Simulation summary

Crystal  Space group  experiment  Method  Result
CrReO4  C2/m  -  HSE06  calculated least direct gap 1.37 eV
CeFe(PO₄)₂  P3̄  -  r2SCAN+U  energy above hull 42 meV/atom; density 4.38 g/cm³
LiTl2LaCl6  P21/c  -  r2SCAN+rVV10  mean Bader charge (Li) 0.92 e; mean Bader charge (Tl) 0.76 e; mean Bader charge (La) 2.10 e; mean Bader charge (Cl) -0.76 e
K₂CrOF₅  Cmcm  -  r2SCAN+U  magnetic moment 0.00 μB/atom
Sr₃Al₃Ge₂  Cmcm  -  r²SCAN  mean interband ε2 from 800 to 2500 nm 17
BaZn(BO3)F  P-6  optical gap = 5.56 eV (UV cut-off)  GW (G0W0@r2SCAN)  calculated band gap 6.44 eV
Co₃(AsO₄)₂ (cobalt arsenate)  P2₁/c  -  r2SCAN+U  elastic constant (C46) 6.5 GPa
Sr₂BiBr  R3̄m  -  r2SCAN+rVV10  quadrupole coupling size (Bi) 183 MHz; highest NQR line (Bi) 30.5 MHz; field gradient Vzz (Br) -7.38 ×10²¹ V/m²; field gradient's asymmetry (Br) 0.00; quadrupole coupling size (Br) 55.1 MHz; highest NQR line (Br) 27.6 MHz